DFT results

crystal	symmetry	case	experiment	method	remark	result
Hf2ZrGeO8	P2/m	-	-	PBEsol	-	static relative permittivity 25.1
ordered HgSe0.5Te0.5	P-4m2	-	-	MACE-MPA-0 (machine-learned potential)	-	average volume per atom 34.1 Å3/atom
ordered Mg0.5Zn0.5Cl2	P-4m2	-1% uniaxial deformation along [110]	-	LDA	doubtful	harmonic average of the effective mass of holes over crystal directions 1.601 mₑ
CoRu	P21/m	constrained to the CoFe lattice	-	r2SCAN	doubtful	average Fermi velocity 2.874 10⁵ m/s
Si	C2/m	+1.2% uniaxial deformation along [100]	unstrained Si (phase not stated): electron mass 0.19 m_e (lowest value of the anisotropic mass)	GFN1-xTB (tight binding)	doubtful	CBM effective mass 0.39 mₑ
SrMg2Al	P4/mmm	-	-	PBEsol+D3	doubtful	average Fermi velocity 5.147 10⁵ m/s
AuCuAl4	Cccm	-	-	r2SCAN	doubtful: it includes the strain energy of another functional's geometry	formation energy from the elements -0.18 eV per atom
Ba2BiNbO6	Pmm2	-	Ba2BiNbO6 (double perovskite, R-3): band gap 2.8 eV (film, 300 K, UV-vis-NIR absorption)	HSE06@PBE	-	theoretical bandgap energy 2.64 eV
ordered Ge0.5Si0.5O2	P312	-	-	PBEsol	-	average volume per atom 16.6 Å3/atom
RbAu	Pm-3m	(001) in-plane biaxial strain of -4.5%, no out-of-plane cell relaxation	-	revPBE	-	theoretical bandgap energy 0.00 eV
CoNiO2	P2/m	(001)-plane biaxial strain: -1.2%	-	rigid-ion Morse (force field)	doubtful: it relaxed to a cell whose proportions differ from the given one's by over 8%	average volume per atom 9.2 Å3/atom
LaInSeTe	R3m	-	-	PBE	-	c13 21.49 GPa; c33 46.71 GPa; c44 20.89 GPa; Voigt-Reuss-Hill Poisson ratio ν_VRH 0.263; aggregate compressional wave velocity VP 3.156 km/s; S-wave velocity of the polycrystalline material 1.789 km/s
NbSe2	-	two-dimensional crystal	-	PET-OMAD-S (machine-learned potential)	without LO-TO splitting	highest optical phonon frequency at Γ 300 cm-1
Ba2ReCrO6	I4/mmm	-	-	r2SCAN	-	maximum local spin moment 2.690 Bohr magnetons
As2Sb2SeTe5	Pm	-	-	PBE	-	mass density 5.924 g/cm³; average nearest-neighbor distance ⟨dNN⟩ 2.834 angstrom; lattice parameter a 7.241 angstrom; unit-cell parameter b 4.171 angstrom; unit-cell edge length c 10.55 angstrom; ∠(a, c) of the conventional cell 102.3 °
ordered Zr0.5Ti0.5Si2	F222	-	-	optB88-vdW	-	density of electronic states g(E) within roughly 0.2 eV on either side of the Fermi level 0.367 states/eV per atom
TiSi2O6	C2	-	-	SCAN	doubtful: it includes the strain energy of another functional's geometry	formation energy from the elements -3.13 eV per atom
Cu2ZnGeSe4	I-4	(001)-plane biaxial strain: -1.5%	-	PBEsol	-	total energy per atom referenced to zero strain 2.578 meV per atom; mean in-plane stress σ∥ (positive = tensile) -1.254 GPa
Ca2TaSnO6	P4/mmm	external pressure of 2.5 GPa	-	LDA	-	average volume per atom 12.5 Å3/atom
AlN	P63/mmc	started as NiAs type	AlN (wurtzite, P63mc): band gap 6.1 eV (0 K)	GW (G0W0@PBE)	-	theoretical bandgap energy 6.22 eV
FeCoPtNi	Pmmm	+0.75% uniaxial deformation along [010]	-	EAM (force field)	-	average volume per atom 11.7 Å3/atom
TiNbGe4	F222	external pressure of 10 GPa	-	PBEsol	-	density of electronic states g(E) within roughly 0.2 eV on either side of the Fermi level 0.290 states/eV per atom
MnTi2SnO6	R3	(0001)-plane biaxial strain: -1%	-	PBE	-	maximum local spin moment 4.368 Bohr magnetons
TiTaNb2N4	P4/mmm	-	-	PBEsol	-	density of electronic states g(E) within roughly 0.2 eV on either side of the Fermi level 0.447 states/eV per atom
YC6	Pm-3m	constrained to the YB6 lattice	-	WC	-	density of electronic states g(E) within roughly 0.2 eV on either side of the Fermi level 0.322 states/eV per atom
Co2ZrWO8	Amm2	-	-	PBE	not the ground state	lattice parameter a 6.642 angstrom; unit-cell parameter b 5.952 angstrom; unit-cell edge length c 8.548 angstrom; mass density 5.120 g/cm³; average nearest-neighbor distance ⟨dNN⟩ 1.834 angstrom
GeSi3O8	Pmmm	-	-	PBEsol	-	formation energy from the elements -2.54 eV per atom
Nb2SnO6	P-3m1	at 6 GPa	-	GW (G0W0@PBE)	-	theoretical direct band gap 1.811 eV
Bi4Se3	R-3m	-	-	PBEsol	-	VRH shear modulus G 20.69 GPa; E_Hill 53.45 GPa; c11 79.34 GPa; c12 31.53 GPa; c13 31.55 GPa; c33 48.80 GPa
Ti3CoAl2C	Fd-3m	-	-	PBE	-	theoretical k-mesh bandgap (can be wider than the actual bandgap, values under 0.1 eV given as 0) 0.00 eV
Hf3S2Se2Te2	-	two-dimensional crystal, both in-plane lattice constants changed by -1%	-	PBEsol	-	total energy per atom referenced to zero strain 2.058 meV per atom; avg. in-plane σ2D (tension > 0) -0.755 N/m
ordered Bi2S1.5Te1.5	R3m	-	-	r2SCAN+rVV10	-	formation energy from the elements -0.39 eV per atom